Simulation summary

crystal & space group & system & method & remark & result & measured \\
\hline
NbGaO4 & I-4, #82 & +2% uniaxial strain along [110], other dimensions held & DFT (PBEsol) & - & nearest-neighbor distance averaged over all atoms 1.837 angstrom; shortest bond length from O to its first coordination sphere 1.836 angstrom; maximum distance from O to its first-shell neighbors 1.840 angstrom & - \\
Ti3Ru & Immm & -1% biaxial strain in the (001) plane & DFT (r2SCAN) & without LO-TO splitting & highest optical phonon frequency at Γ 293 1/cm & - \\
YLaInSn & F-43m & - & PET-OMat-S (machine-learned potential) & without LO-TO splitting & highest optical phonon frequency at Γ 114 1/cm & - \\
epsilon-CoSi & - & -1.2% uniaxial strain along [110] & PET-OMat-S (machine-learned potential) & - & lowest optical-branch frequency at the BZ center (negative for an imaginary mode) 183.0 1/cm & - \\
Mg3HgO4 & C2/m & - & DFT (PBEsol) & - & bulk modulus B_0 143 GPa & - \\
RhCo4 & I4/m, #87 & - & PBEsol+DMFT & - & maximum dynamically screened moment of a d shell in the paramagnetic state 0.845 Bohr magnetons; maximum instantaneous local moment of a d shell 1.669 Bohr magnetons; mass enhancement factor 2.333 & - \\
Ni2Ta & P6/mmm, #191 & on the lattice of MoNi2 & DFT (r2SCAN) & - & computed electronic band gap 0.00 eV & - \\
MgCd3SeTe3 & R3m, #160 & - & hybrid DFT (HSE06) & - & computed electronic band gap 1.34 eV & - \\
ZnHg3STe3 & R3m, #160 & - & MACE-MPA-0 (machine-learned potential) & - & formation enthalpy -0.23 eV atom⁻¹ & - \\
Zn3MgSe4 & Pm, #6 & - & DFT (r2SCAN) & - & static dielectric constant ε_0 8.7 & - \\
Ta2ScLuO8 & C2, #5 & on the lattice of YLuTa2O8 & DFT (PBEsol) & - & static dielectric constant ε_0 32.5 & - \\
Cu3Au-type Cu3Pt & - & +2.4% biaxial strain in the (001) plane & PBEsol+SOC & - & V/N 12.4 A^3/atom & - \\
Cs2TeBr3Cl3 & Cm, #8 & - & HSE12 & - & computed electronic band gap 3.25 eV & - \\
Y3SbS2 & Immm, #71 & - & hybrid DFT (HSE06) & - & V/N 23.8 A^3/atom & - \\
Pb2SnSiO8 & C2/m, #12 & - & DFT-LDA & - & computed electronic band gap 0.17 eV & - \\
SnGe3Te8 & P-4, #81 & - & DFT (PBEsol) & - & formation enthalpy 0.02 eV atom⁻¹ & - \\
CaSrO2 & P4/nmm, #129 & 2 + 2 superlattice & PET-MAD-S 1.6 (machine-learned potential) & - & shear modulus (VRH average) 65.73 GPa; Young's modulus (Voigt–Reuss–Hill average) 159.7 GPa; VRH Poisson's ratio 0.215; longitudinal wave velocity of the polycrystalline aggregate 6.533 km s⁻¹; transverse sound velocity v_t of the polycrystalline aggregate 3.936 km s⁻¹; Θ_D (elastic) 518.3 K & - \\
AlIn3As2Sb2 & P3m1, #156 & - & DFT-LDA & - & shear modulus (VRH average) 24.46 GPa; Young's modulus (Voigt–Reuss–Hill average) 63.70 GPa; C11 86.74 GPa; C12 40.10 GPa; C13 30.07 GPa; C33 109.6 GPa & - \\
BaMgZrSe4 & P4/nbm & - & DFT (PBEsol) & - & Θ_D (elastic) 173.5 K & - \\
Al6Co4NbTa & I4/mmm, #139 & on the lattice of TaNbRh4Al6 & PET-OMat-S (machine-learned potential) & - & lowest optical-branch frequency at the BZ center (negative for an imaginary mode) 99.27 1/cm & - \\
cubic CdS & F-43m, #216 & - & DFT (r2SCAN) & - & V/N 25.5 A^3/atom & volume 24.81 Å³/atom (diffraction) \\
Ga2AgPd2Sc & P-3m1, #164 & - & DFT-LDA & doubtful: it includes the strain energy of another functional's geometry & formation enthalpy -0.63 eV atom⁻¹ & - \\
Ge6SiC & P3m1, #156 & - & HISS & - & DOS near E_F (about ±0.2 eV) 0.043 states/eV per atom & - \\
RhHf2 & I4/mcm, #140 & - & MACE-MPA-0 (machine-learned potential) & - & C44 27.38 GPa; VRH Poisson's ratio 0.393; longitudinal wave velocity of the polycrystalline aggregate 3.653 km s⁻¹; transverse sound velocity v_t of the polycrystalline aggregate 1.534 km s⁻¹; Θ_D (elastic) 191.8 K & RhHf2 (Fd-3m): Debye temperature 178 K (calorimetric, annealed 2 h at 1300 C) \\